Q: What does PBEsol give for an indium dopant on a titanium site (In_{Ti}) in ilmenite-type nickel titanium oxide (1/8 substitution)?
A: The length of lattice vector a is 5.035 Å, the unit cell dimension c is 13.56 Å, the average bond length at the dopant site (6 nearest neighbors) is 2.170 Å and the relative change in mean atomic volume is 1.208 %.

Task: estimate the PBEsol result for rhombohedral Ge3SiC [R3m].
Answer: length of lattice vector a 3.684 Å and unit cell dimension c 45.72 Å

Measurements on GaGeTe (R-3m) find a = 4.048, c = 34.734 Å (alpha, trigonal layered, 300 K, powder XRD) and a density of 5.3 g/cm³ (rhombohedral, directly measured, below X-ray density).
Q: What does PBE+D3(BJ) give for alpha-gallium germanium telluride?
A: The length of lattice vector a is 4.068 Å, the unit cell dimension c is 34.64 Å, the ρ is 5.419 g/cc, the mean nearest-neighbour (NN) spacing is 2.521 Å and the average layer-to-layer distance is 11.54 Å.

Q: What does PBEsol give for Pb substituting for Mg in Au3Mg2 [P-3m1] (8.33% Pb)?
A: The length of lattice vector a is 4.505 Å, the unit cell dimension c is 5.637 Å, the average bond length at the dopant site (11 nearest neighbors) is 3.088 Å and the relative change in mean atomic volume is 1.160 %.

Q: What does PBEsol give for an antimony dopant on a magnesium site (Sb_{Mg}) in perovskite potassium magnesium trifluoride [Pm-3m] (1/8 substitution)?
A: The length of lattice vector a is 4.089 Å, the average bond length at the dopant site (6 nearest neighbors) is 2.230 Å and the relative change in mean atomic volume is 8.108 %.

Q: What does PBE give for monoclinic WTiBi2O8 [C2]?
A: The length of lattice vector a is 7.118 Å, the cell parameter along the b axis is 11.45 Å, the unit cell dimension c is 5.048 Å and the interaxial angle β in the conventional cell is 129.2 °.

Task: estimate the PBEsol result for an aluminum dopant on a silicon site (Al_{Si}) in wurtzite SiGe [P6_3mc] (1/18 substitution).
Answer: length of lattice vector a 3.914 Å, unit cell dimension c 6.493 Å, average bond length at the dopant site (4 nearest neighbors) 2.451 Å and relative change in mean atomic volume 0.532 %

Task: estimate the PBE+D3(BJ) result for an iodine dopant on a sulfur site (I_{S}) (next to 3 Sb) in hexagonal SbNbS4 [P-6m2] (1/16 substitution).
Answer: length of lattice vector a 3.421 Å, unit cell dimension c 12.62 Å, average bond length at the dopant site (3 nearest neighbors) 3.213 Å and relative change in mean atomic volume 5.763 %

Q: What does PBE give for cubic AlMn2Nb [Fm-3m]?
A: The length of lattice vector a is 5.993 Å.

Q: What does PBEsol give for AsNbO4 [Pna21]?
A: The length of lattice vector a is 5.434 Å, the cell parameter along the b axis is 4.893 Å, the unit cell dimension c is 11.80 Å, the ρ is 4.908 g/cc, the mean nearest-neighbour (NN) spacing is 1.851 Å and the mean nearest-neighbour (NN) distance of arsenic for a coordination number of 3 is 1.865 Å.

Task: estimate the r²SCAN result for Ge substituting for Al (site 7 of 7) in InAl7N4P4 [Cm] (7.14% Ge).
Answer: length of lattice vector a 23.27 Å, cell parameter along the b axis 3.550 Å, unit cell dimension c 6.136 Å, average bond length at the dopant site (2 nearest neighbors) 1.978 Å and relative change in mean atomic volume 0.697 %

Q: What does PBE give for GaAlS3 [P-1]?
A: The length of lattice vector a is 3.643 Å, the cell parameter along the b axis is 7.033 Å and the unit cell dimension c is 7.963 Å.

Q: What does PBE give for monoclinic tantalum(V) oxide [P2/m]?
A: The length of lattice vector a is 3.871 Å, the cell parameter along the b axis is 3.891 Å and the unit cell dimension c is 6.853 Å.

Q: What does r²SCAN give for trigonal Al2InSb3 [P3m1]?
A: The length of lattice vector a is 4.457 Å, the unit cell dimension c is 10.93 Å, the ρ is 4.715 g/cc, the mean nearest-neighbour (NN) spacing is 2.698 Å and the shortest interatomic distance is 2.665 Å.

Q: What does PBE give for monoclinic Pb5S4Se [C2/m]?
A: The length of lattice vector a is 14.18 Å, the cell parameter along the b axis is 4.277 Å, the unit cell dimension c is 10.48 Å, the ρ is 7.459 g/cc, the mean nearest-neighbour (NN) spacing is 3.005 Å and the interaxial angle β in the conventional cell is 119.5 °.

Q: What does PBE give for Li4Cl3Br [R-3m]?
A: The length of lattice vector a is 3.707 Å, the unit cell dimension c is 36.27 Å, the ρ is 2.470 g/cc, the mean nearest-neighbour (NN) spacing is 2.608 Å and the shortest interatomic distance is 2.595 Å.

Q: What does PBEsol give for a gallium dopant on a copper site (Ga_{Cu}) (next to 4 Al, 4 Cu and 4 Pd) in tetragonal AlCu3Pd3Fe [P-4m2] (16.7% Ga-doped)?
A: The length of lattice vector a is 3.734 Å, the unit cell dimension c is 7.556 Å, the average bond length at the dopant site (12 nearest neighbors) is 2.630 Å and the relative change in mean atomic volume is 1.621 %.

Task: estimate the PBEsol result for S substituting for N (site 1 of 2) in β-Si3N4 [P63/m] (1 in 16).
Answer: length of lattice vector a 7.745 Å, unit cell dimension c 2.957 Å, average bond length at the dopant site (3 nearest neighbors) 2.143 Å and relative change in mean atomic volume 4.734 %

Task: estimate the PBEsol result for monoclinic Cd3SSeTe [Cm].
Answer: length of lattice vector a 14.39 Å, cell parameter along the b axis 4.343 Å, unit cell dimension c 6.115 Å, ρ 5.526 g/cc, mean nearest-neighbour (NN) spacing 2.595 Å and interaxial angle β in the conventional cell 115.1 °

Task: estimate the PBE result for orthorhombic ZnMg5Se6 [Cmmm].
Answer: length of lattice vector a 5.485 Å, cell parameter along the b axis 16.45 Å and unit cell dimension c 5.485 Å

Task: estimate the r²SCAN result for a germanium dopant on a phosphorus site (Ge_{P}) (site 2 of 2) in orthorhombic B5P3As2 [Imm2] (1/9 substitution).
Answer: length of lattice vector a 3.287 Å, cell parameter along the b axis 16.45 Å, unit cell dimension c 4.645 Å, average bond length at the dopant site (4 nearest neighbors) 2.073 Å and relative change in mean atomic volume 0.992 %

Q: What does PBEsol give for monoclinic AlGa3As3Sb [Pm]?
A: The length of lattice vector a is 7.101 Å, the cell parameter along the b axis is 4.104 Å and the unit cell dimension c is 7.115 Å.

Q: What does PBE give for Si substituting for Al (4-fold site) in theta-Al2O3 [C2/m] (1 in 12)?
A: The length of lattice vector a is 12.03 Å, the cell parameter along the b axis is 2.944 Å, the unit cell dimension c is 5.709 Å, the average bond length at the dopant site (4 nearest neighbors) is 1.688 Å and the relative change in mean atomic volume is 1.556 %.

Q: What does r²SCAN give for tetragonal Pb4C3Ge [P-4m2]?
A: The length of lattice vector a is 3.871 Å and the unit cell dimension c is 11.64 Å.